{"compound": "Sn3Ge2Si", "space_group": "P3m1", "method": "GFN1-xTB (tight binding)", "remark": "without LO-TO splitting", "ω_max(Γ) [cm⁻¹]": 352}
{"compound": "AlYO3", "space_group": "Imma", "method": "PET-OMAD-S (machine-learned potential)", "volume per atom [A^3/atom]": 10.1, "measured": "AlYO3 (P63/mmc): volume = 12.34 Å³/atom (diffraction)"}
{"compound": "tetragonal perovskite TiBaO3", "method": "PBE0", "calculated min. direct gap [eV]": 4.558, "measured": "smallest direct gap = 3.13 eV (tetragonal, single crystal, 298 K, from k^2 extrapolation, optical absorption edge)"}
{"compound": "Zr2SnBaO6", "space_group": "Pmm2", "method": "PW91", "remark": "doubtful", "reciprocal of the direction-averaged inverse hole effective mass [m_e]": 2.857}
{"compound": "L12 Al3Sc", "method": "PET-OMat-S (machine-learned potential)", "lowest ω_opt(Γ) (< 0 if imaginary) [cm⁻¹]": 227.3}
{"compound": "Si3Ge3N8", "space_group": "Pm", "system": "+2.4% biaxial strain in the (001) plane", "method": "DFT (PBE)", "remark": "doubtful", "ΔE vs. the undeformed cell [meV atom⁻¹]": 15.26}
{"compound": "Ag2Mg", "space_group": "Fd-3m", "method": "EAM (force field)", "remark": "without LO-TO splitting", "ω_max(Γ) [cm⁻¹]": 233}
{"compound": "Al2Au2Th", "space_group": "P4/nmm", "system": "ε_biax = +1.5% in the (110) plane, all other strains zero", "method": "DFT (r2SCAN)", "lowest ω_opt(Γ) (< 0 if imaginary) [cm⁻¹]": 53.22}
{"compound": "Cd2AsCl", "space_group": "P3m1", "method": "PET-OMAD-S+D3(BJ) (machine-learned potential)", "incompressibility [GPa]": 31}
{"compound": "TiTaNb2N4", "space_group": "P3m1", "method": "DFT (PBEsol)", "density of states N(E) averaged over approximately E_F ± 0.2 eV [states/eV per atom]": 0.348}
{"compound": "Au2Hf", "space_group": "I4/mmm", "method": "WC", "calculated band gap E_g [eV]": 0.00}
{"compound": "LiBO2", "space_group": "I-42d", "system": "-0.5% uniaxial deformation along [001]", "method": "DFT (PBEsol)", "lowest ω_opt(Γ) (< 0 if imaginary) [cm⁻¹]": 301.4, "average high-frequency dielectric constant": 2.969, "long-wavelength refractive index n_∞ averaged over polarisation directions": 1.723, "birefringence Δn (n_e − n_o)": 0.019}
{"compound": "MgZn5O6", "space_group": "P3m1", "system": "+1.5% biaxial strain in the (10-10) plane", "method": "DFT (PBE)", "calculated min. direct gap [eV]": 1.141}
{"compound": "Al2PAs", "space_group": "P-4m2", "system": "+5.4% [100]/[001] shear strain", "method": "DFT (PBEsol)", "remark": "without LO-TO splitting", "ω_max(Γ) [cm⁻¹]": 418}
{"compound": "MoGeSi", "space_group": "Fdd2", "method": "DFT (PBEsol)", "density of states N(E) averaged over approximately E_F ± 0.2 eV [states/eV per atom]": 0.302}
{"compound": "ZnCu5", "space_group": "P-3m1", "system": "biaxial ε_∥ = -1.2%, (11-20) plane", "method": "DFT (PBEsol)", "lattice strain Δd/d_0 of the (11-20) planes [%]": 1.312}
{"compound": "MoC", "space_group": "F-43m", "method": "DFT (PBE)", "volume per atom [A^3/atom]": 12.9}
{"compound": "Li2BrCl", "space_group": "P4/mmm", "method": "revPBE+D3(BJ)", "calculated band gap E_g [eV]": 5.77}
{"compound": "GaAgPtCd", "space_group": "F-43m", "method": "MACE-MPA-0 (machine-learned potential)", "remark": "without LO-TO splitting", "ω_max(Γ) [cm⁻¹]": 148}
{"compound": "Hf2Li6O7", "space_group": "C2/c", "system": "biaxial ε_∥ = +1.5%, (001) plane", "method": "DFT (PBE)", "unit-cell edge length a [angstrom]": 10.58, "b [angstrom]": 6.069, "length of lattice vector c [angstrom]": 10.11, "mass per unit volume [g/cm³]": 5.312, "average nearest-neighbor distance ⟨d_NN⟩ [angstrom]": 2.025, "minimum distance from Li to its nearest neighbors [angstrom]": 1.964, "measured": "Hf2Li6O7 (C2/c): a = 10.416, b = 5.968, c = 10.159 Å (powder X-ray diffraction, on the paper's own axes)"}
{"compound": "cubic Laves phase PbAu2", "method": "DFT (PBEsol)", "remark": "without LO-TO splitting", "ω_max(Γ) [cm⁻¹]": 185}
{"compound": "brunogeierite (Fe2GeO4)", "method": "DFT (PBEsol)", "density of states N(E) averaged over approximately E_F ± 0.4 eV [states/eV per atom]": 0.451, "spin polarisation in the vicinity of the Fermi level [%]": -98.67, "maximum atom-resolved spin moment [μ_B]": 3.396, "measured": "ordered moment = 3 μB (for Fe, give or take 0.1, in a non-coplanar order with six propagation vectors, by neutron diffraction, on a single crystal)"}
{"compound": "Mg2SrN2", "space_group": "P-3m1", "system": "ε_biax = -3.6% in the (0001) plane, all other strains zero", "method": "DFT (PBE)", "calculated min. direct gap [eV]": 1.970}
{"compound": "In", "space_group": "I4/mmm", "method": "DFT (PBEsol)", "volume per atom [A^3/atom]": 25.5, "measured": "volume = 26.02 Å³/atom (diffraction)"}
{"compound": "BiSbSeTe2", "system": "sheet, -1% biaxial strain in its plane", "method": "SCAN", "electron affinity (EA) [eV]": 4.39}
{"compound": "Ni3Mn", "space_group": "Pm-3m", "system": "with the lattice vectors of MnPt3", "method": "optB88-vdW", "net spin moment [μB per atom]": 1.41, "measured": "unstrained Ni3Mn (Cu3Au type, Pm-3m): saturation moment per atom = 1.1 μB (0 K, ordered state)"}
{"compound": "CsNaNiF6", "space_group": "F-43m", "method": "PBE+U", "average electron effective mass [m_e]": 3.36}
{"compound": "Zn2Cl3Br", "space_group": "P3m1", "method": "DFT (LDA)", "average electron effective mass [m_e]": 0.31}
{"compound": "NaFeNb2O6", "space_group": "P4/mmm", "system": "at 10 GPa", "method": "DFT (r2SCAN)", "density of states N(E) averaged over approximately E_F ± 0.2 eV [states/eV per atom]": 0.418, "spin polarisation in the vicinity of the Fermi level [%]": -68.43, "maximum atom-resolved spin moment [μ_B]": 3.286}
{"compound": "ScPb2NbO6", "space_group": "Amm2", "method": "DFT (PBEsol)", "remark": "doubtful: it includes the strain energy of another functional's geometry", "formation enthalpy [eV atom⁻¹]": -2.35}
{"compound": "3C-GaP", "system": "-2% uniaxial deformation along [110]", "method": "DFT (PBEsol)", "volume per atom [A^3/atom]": 19.9, "measured": "unstrained GaP (F-43m): volume = 20.24 Å³/atom (diffraction)"}
{"compound": "hcp Cd", "space_group": "P63/mmc", "system": "at 6 GPa", "method": "PET-OMat-S (machine-learned potential)", "lowest ω_opt(Γ) (< 0 if imaginary) [cm⁻¹]": 73.52}